Computed values

## RbAs4O6I [P6/mmm]
r2SCAN+rVV10 results
I-site Vzz: 4.00 ×10²¹ V/m²
iodine electric field gradient (EFG) asymmetry parameter: 0.00
magnitude of the I quadrupole coupling constant: 66.6 MHz
highest I NQR frequency: 20.0 MHz

## AlInCa [P-6m2]
r2SCAN meta-GGA results
heat of formation: -0.39 eV/atom

## dizirconium oxide phosphate [Cmce]
r2SCAN meta-GGA results
mean atomic volume: 13.3 Å³ per atom
expt.: volume 13.06 Å³/atom (diffraction)

## PrCsSiO4 [P21/m]
r2SCAN shifted to the HSE06 gap results
long-wavelength refractive index: 1.71
ε_inf: 2.94
RI at 589 nm: 1.73
long-wavelength birefringence: 0.037
double refraction for 589 nm light: 0.038
constringence: 52

## Rh2CaSb2 [C2/m]
r2SCAN meta-GGA results
Rh 4d PDOS per atom integrated over occupied states: 8.6
occupied Rh 4d band centre relative to EF: -2.48 eV
Sb 5s PDOS per atom integrated over occupied states: 1.6
occupied Sb 5s band centre relative to EF: -10.04 eV
Sb 5p PDOS per atom integrated over occupied states: 3.5
occupied Sb 5p band centre relative to EF: -3.80 eV

## K2NaHoCl6 [P21/c]
HSE06 hybrid DFT results
remark: 4f levels left out
calculated VBM–CBM gap: 7.03 eV

## AcLiCs2Br6 [P21/c]
r2SCAN+rVV10 results
Cs 5p PDOS per atom integrated over occupied states: 6.0
centroid of the occupied Cs 5p PDOS (E_VBM = 0): -6.46 eV
Ac 6d PDOS per atom integrated over occupied states: 1.7
Ac 5f PDOS per atom integrated over occupied states: 0.5
centroid of the occupied Ac 5f PDOS (E_VBM = 0): -0.66 eV
Br 4p PDOS per atom integrated over occupied states: 5.5

## C10H16N2O8 [P-1]
r2SCAN+rVV10 shifted to the HSE06 gap results
long-wavelength refractive index: 1.67
ε_inf: 2.78
RI at 589 nm: 1.70
long-wavelength birefringence: 0.374
double refraction for 589 nm light: 0.419
constringence: 30

## NiZr2Sc [Cmcm]
r2SCAN meta-GGA results
absorption cross section per unit volume of a small sphere in water from 400 to 700 nm: 15 μm²/μm³
absorption cross section per unit volume of a small sphere in water from 700 to 1350 nm: 4.1 μm²/μm³

## ScRh4Sn3 [I4/mmm]
r2SCAN meta-GGA results
unscreened plasma frequency: 3.19 eV
√⟨v_F²⟩: 3.59 ×10⁵ m/s
ρλ: 19.5 ×10⁻¹⁶ Ω m²
plasma frequency along the direction where it is lowest: 2.89 eV
largest principal plasma frequency: 3.33 eV
ρ × λ (best axis): 17.0 ×10⁻¹⁶ Ω m²

## SnMnSr2O6 [Fm-3m]
r2SCAN+U results
total magnetic moment per atom: 0.00 μ_B/atom

## Cs4SeS [P4/mmm]
r2SCAN+rVV10 results
electron effective mass for density of states calculations: 0.35 m0
conduction-band effective DOS at 300 K: 5.2e+18 per cm³
spacing of the two lowest CBs: 0.47 eV
mh*: 2.7 m0
DOS effective mass m*_DOS (holes): 6.6 m0
300 K effective density of valence-band states NV: 4.2e+20 per cm³

## WScN3 [P21/m]
r2SCAN meta-GGA results
hole effective mass at 4° from the a* axis: 0.35 m0
b-axis hole mass mh,b: 1.1 m0
effective mass of holes at 4° to the c-axis: 6.0 m0

## Pd2TeSe2 [P21/m]
r2SCAN meta-GGA results
imaginary part of the interband dielectric function at 3 eV: 7.9
imaginary part of the interband dielectric function at 5 eV: 4.8

## ZnIr6Ti5 [Immm]
r2SCAN meta-GGA results
optical reflectivity R at 450 nm: 54 %
optical reflectivity R at 550 nm: 54 %
optical reflectivity R at 633 nm: 56 %
optical reflectivity R at 650 nm: 56 %

## VHf2S4 [C2/m]
r2SCAN meta-GGA results
Hf 5d PDOS at EF (states/eV/Hf atom): 0.67
V 3d PDOS at EF (states/eV/V atom): 0.49
S 3p PDOS at EF (states/eV/S atom): 0.079